{"compound": "SrCaMgAsSb", "space_group": "No. 36", "method": "DFT (PBEsol)", "remark": "doubtful: two programs disagree under PBEsol", "direction-averaged hole mass m_h (harmonic mean) [m0]": 1.310}
{"compound": "SrAl2O4", "space_group": "No. 40", "method": "DFT (PBEsol)", "V/N [Å³ per atom]": 13.7, "experimental value": "SrAl2O4 (P21): volume = 13.71 Å³/atom (diffraction)"}
{"compound": "Au2SnBr6", "space_group": "R-3", "system": "at 4 GPa", "method": "SevenNet-0+D3(BJ) (machine-learned potential)", "remark": "without LO-TO splitting", "maximum zone-center phonon frequency (no LO-TO splitting) [cm-1]": 208}
{"compound": "Co2FePb", "space_group": "No. 225", "method": "AM05", "lowest Γ-point phonon frequency excluding acoustic modes (imaginary reported as negative) [cm-1]": 148.1}